Calculated properties

DFT-r2SCAN predicts that orthorhombic ScCrFeSi2 (Cmme) has a volume of 14.9 Å³ per atom.
DFT-r2SCAN gives orthorhombic MnFePt2 (Pmmm) a volume of 14.3 Å³ per atom.
DFT-r2SCAN predicts that tetragonal SrCuGeSi2 (I4mm) has a volume of 18.6 Å³ per atom.
DFT-r2SCAN gives tetragonal Na2GaH5 (I-42d) a volume of 14.1 Å³ per atom.
r2SCAN+rVV10 predicts that orthorhombic BiCd2VO6 (Cmc2_1) has a volume of 13.8 Å³ per atom.
r2SCAN+U predicts that triclinic Fe2V2O7 (P-1) has a volume of 10.2 Å³ per atom.
DFT-PBE predicts that orthorhombic Ni2B7P11 (Imm2) has a volume of 12.4 Å³ per atom.
r2SCAN+rVV10 gives chalcopyrite CuAlSe2 (I-42d) a volume of 21.4 Å³ per atom. In the lab, CuAlSe2 (I-42d) shows a volume of 21.54 Å³/atom (diffraction).